Computed values

Calculations on tetragonal Ba2VInAl2S8 (space group P-42m) with r²SCAN yield a volume of 27.1 Å³/atom.
With r²SCAN, we obtain for tetragonal Ga2TeSe4 (space group I4/m) (uniaxially strained by +2% along [001]) a volume of 27.1 Å³/atom.
Calculations on Ta2Si (space group I4/mcm) (+0.8% uniaxial strain along [100]) with GGA-PBEsol yield a volume of 15.9 Å³/atom.
Calculations on C6H12N2O4 (space group P-1) with HSE06+D3 yield a volume of 8.1 Å³/atom. Experimentally, C6H12N2O4 (P-1) has a volume of 8.17 Å³/atom (120 K, diffraction).
Calculations on tetragonal RhPd (space group I41/amd) (uniaxially strained by +1% along [001]) with TM yield a volume of 14.2 Å³/atom.
Calculations on cubic PtCu3Al4 (space group Im-3m) with MACE-MPA-0 (machine-learned potential) yield a volume of 13.6 Å³/atom.
With r²SCAN+D3(BJ), we obtain for triclinic NbS3 a volume of 19.0 Å³/atom.
Calculations on Y3ZrRh4 (space group P4/mmm) (-2% biaxial strain in the (001) plane) with PET-OMAD-S (machine-learned potential) yield a volume of 18.5 Å³/atom.
Calculations on rhombohedral Rb2KIn3Sb2 (space group R-3m) with r²SCAN yield a volume of 35.3 Å³/atom.
Calculations on cubic Nb8Ta3AlMo4 (space group Pm-3m) with r²SCAN yield a volume of 17.2 Å³/atom.
Calculations on cubic ReFeCoGe (space group F-43m) with TM yield a volume of 12.3 Å³/atom.
With GGA-PBEsol, we obtain for orthorhombic CaLaAgS2Se (space group Cmcm) a volume of 24.1 Å³/atom.
With r²SCAN+SOC, we obtain for NbV2Si (space group Ama2) (+1% biaxial strain in the (100) plane) a volume of 14.3 Å³/atom.
With HSE, we obtain for trigonal La6Co2Ni (space group P-31m) a volume of 32.4 Å³/atom.
Calculations on BSe (space group R-3m) (at 3 GPa) with r²SCAN+D4 yield a volume of 15.2 Å³/atom.
With r²SCAN+D3(BJ)-ATM, we obtain for triclinic C18H16N2O4 (space group P-1) (under an applied pressure of 3 GPa) a volume of 8.1 Å³/atom. When C18H16N2O4 (P-1) at ambient pressure is measured, the volume is 9.92 Å³/atom (293 K, diffraction).
Calculations on rhombohedral SrIn2As2 (space group R-3m) with SevenNet-l3i5 (machine-learned potential) yield a volume of 29.5 Å³/atom.
Calculations on monoclinic LiAg3Cd2Ge2S4Se4 (space group C2) with HSE yield a volume of 24.4 Å³/atom.
Calculations on monoclinic Sc2TlInSe4 (space group P2/m) with LDA yield a volume of 23.7 Å³/atom.
With GFN1-xTB (tight binding), we obtain for Cu7Pb (space group Fm-3m) a volume of 15.5 Å³/atom.
Calculations on PbCd4S3Te2 (space group I4/mmm) with GGA-PBEsol yield a volume of 24.0 Å³/atom.
Calculations on rhombohedral KBa2O6Cl (space group R-3m) with MACE-MPA-0 (machine-learned potential) yield a volume of 16.3 Å³/atom.
Calculations on trigonal In6P4AsSb (space group P3m1) (ε_biax = -3% in the (0001) plane) with rMS-RPBEl yield a volume of 27.0 Å³/atom.
Calculations on rhombohedral Cd5Mg2Se2Te5 (space group R3m) with SevenNet-l3i5+D3(BJ) (machine-learned potential) yield a volume of 32.3 Å³/atom.